| Crystal | Space group | System | Method | Remark | Result | expt. |
|---|---|---|---|---|---|---|
| AuHfIn | #216 | - | evGW0@r2SCAN | - | calculated minimum direct band gap 1.324 eV | - |
| Pt7Cu | Fm-3m | - | MACE-MPA-0 (machine-learned potential) | - | average volume per atom 15.2 Å³ per atom | volume = 14.77 Å³/atom (diffraction) |
| rhombohedral BaTiO3 | R3m | +0.5% uniaxial strain along [11-20] | r²SCAN | - | calculated band gap E$_g$ 2.67 eV | unstrained BaTiO3 (P4mm): band gap = 3.1 eV (powder, diffuse reflectance) |
| AsCu$_3$Se$_4$ | #215 | - | HSEsol | - | electronic DOS in a window of about ±0.2 eV centered on the Fermi energy 0.142 states/eV per atom; modulus of rigidity (Hill average) 27.53 GPa; E$_{VRH}$ 73.48 GPa; C$_{11}$ 96.51 GPa; C$_{12}$ 62.75 GPa; C$_{44}$ 38.21 GPa | AsCu3Se4 (I-42m): shear modulus = 25.2 GPa (298 K, ultrasound), Young's modulus = 70 GPa (298 K) |
| Al$_2$Pd$_3$Zn | #123 | - | GGA-PBEsol | - | minimum optical phonon frequency ω$_{min}$ at the Γ point (imaginary modes negative) 90.88 cm^-1 | - |
| NiAs-type nickel monotelluride | - | - | r²SCAN | - | average volume per atom 18.3 Å³ per atom | volume = 18.15 Å³/atom (diffraction) |
| CaCdK$_2$Sb$_2$ | #115 | uniaxially strained by +2.4% along [100], zero transverse strain | r²SCAN | - | E(ε) − E(0) 2.922 meV/atom; uniaxial normal stress (compression negative) 1.097 GPa | - |
| FeMn | #123 | - | r²SCAN | - | Debye temperature (elastic) 651.0 K | - |
| Co$_2$Si$_2$TaTi | #38 | - | r²SCAN | - | electronic DOS in a window of about ±0.2 eV centered on the Fermi energy 0.653 states/eV per atom | - |
| Ti3PtN | Pm-3m | - | MACE-MPA-0 (machine-learned potential) | - | polycrystalline longitudinal sound velocity 5.803 km s⁻¹; S-wave velocity of the polycrystalline material 2.908 km s⁻¹; Debye temperature (elastic) 405.6 K | - |
| BaNaO$_6$Ti$_2$ | #123 | - | GGA-PBEsol | - | B$_0$ 169 GPa | - |
| Zr2CuSb3 | P-4m2 | - | HSE | - | calculated band gap E$_g$ 0.00 eV | - |
| CdCl$_6$Na$_2$Pb | #146 | uniaxially strained by +1.5% along [1$\bar{1}$00], zero transverse strain | evGW0@PBEsol | - | calculated band gap E$_g$ 5.53 eV | - |
| Ca2Al3GaTe8 | Pm | - | PET-OMat-S (machine-learned potential) | - | average volume per atom 32.5 Å³ per atom | - |
| SrCaAg2P2 | P-3m1 | - | PET-OMAD-S (machine-learned potential) | - | minimum optical phonon frequency ω$_{min}$ at the Γ point (imaginary modes negative) 70.34 cm^-1 | - |
| AlN$_2$Y | #12 | - | M05-2X | - | calculated band gap E$_g$ 5.50 eV | - |
| La3TaO7 | C2221 | - | GGA-PBEsol | without LO-TO splitting | top zone-centre optical mode 807 cm^-1 | - |
| InSb$_2$ScSe$_6$ | #160 | - | LAK | doubtful: it includes the strain energy of another functional's geometry | formation energy per atom -0.67 eV atom⁻¹ | - |
| CuIn2LiSeTe3 | Cm, No. 8 | - | PBEsol+U | doubtful: it includes the strain energy of another functional's geometry | mixing energy relative to LiCuIn$_2$Te$_4$ and LiCuIn$_2$Se$_4$ in the I$\bar{4}$2m structure 5.382 meV/atom | - |
| AgZr2Al | P4/mmm | - | GGA-PBEsol | - | formation energy per atom -0.31 eV atom⁻¹ | - |
| TaNbN2 | Pmm2 | - | GGA-PBEsol | - | calculated band gap E$_g$ 0.45 eV | - |
| Pt$_4$RuTa | #216 | - | HSE | - | average volume per atom 16.0 Å³ per atom | - |
| BiHgNaS$_4$ | #82 | - | DFT-LDA | - | average volume per atom 27.3 Å³ per atom | - |
| Al$_4$As$_2$InSb$_3$ | #8 | - | r²SCAN | - | calculated band gap E$_g$ 1.18 eV | - |
| GaN$_4$Sc$_2$Y | #160 | - | DFT-LDA | - | hole effective mass (harmonic mean over directions) 0.626 m0 | - |
| CoNbSi$_2$ | #129 | - | r²SCAN | - | electronic DOS in a window of about ±0.2 eV centered on the Fermi energy 0.447 states/eV per atom | - |
| Si3Ge2Sn | I-4m2 | +2.4% uniaxial strain along [001] | B3LYP | - | calculated band gap E$_g$ 1.34 eV | - |
| BaMgO$_6$WY | #8 | - | vdW-DF-C09 | - | average volume per atom 13.3 Å³ per atom | - |
| HfSnS4 | P3m1 | +1.5% biaxial strain in the (0001) plane, other dimensions held | PBE0-1/3 | - | calculated band gap E$_g$ 3.24 eV | - |
| Cd$_3$MgS$_4$ | #160 | - | HISS | - | minimum optical phonon frequency ω$_{min}$ at the Γ point (imaginary modes negative) 37.41 cm^-1 | - |
| SrLaAg2Ga2 | P-3m1 | -1.2% uniaxial strain along [11-20] | r²SCAN | - | calculated band gap E$_g$ 0.00 eV | - |
| Fe$_2$RhTa | #139 | - | DFT-LDA | - | electronic DOS in a window of about ±0.2 eV centered on the Fermi energy 1.294 states/eV per atom; mean magnitude of the group velocity on the Fermi surface 2.442 10⁵ m/s; DOS spin polarization near E$_F$ -24.11 %; maximum spin magnetic moment on a single atom 1.894 Bohr magnetons | - |